double hexagonal close-packed Pr: theory against experiment

C44. Calculations give 14.3 GPa with DFT-r2SCAN. In the lab it is 13.6 GPa (295 K, measured values compiled by Hearmon) and 13.59 GPa (α, double close-packed hexagonal, 300 K).

C12. Calculations give 24.6 GPa with DFT-r2SCAN. In the lab it is 23 GPa (295 K, measured values compiled by Hearmon) and 22.95 GPa (α, double close-packed hexagonal, 300 K).

C33. Calculations give 61 GPa with DFT-r2SCAN. Measurements give 57.4 GPa (dhcp).

Longitudinal speed of sound. Calculations give 2.88 km/s with DFT-r2SCAN. In the lab it is 2.639 km/s (293 K), 2.66 km/s (298 K) and 2700 m/s, or 2.7 km/s (hexagonal).

Shear modulus. Calculations give 16 GPa with DFT-r2SCAN. Measurements give 14.8 GPa (dhcp, 300 K), 15 GPa (0 K), 13.5 GPa (low reliability) and 12.94 GPa.

C13. Calculations give 16.1 GPa with DFT-r2SCAN. In the lab it is 14.3 GPa (295 K, measured values compiled by Hearmon).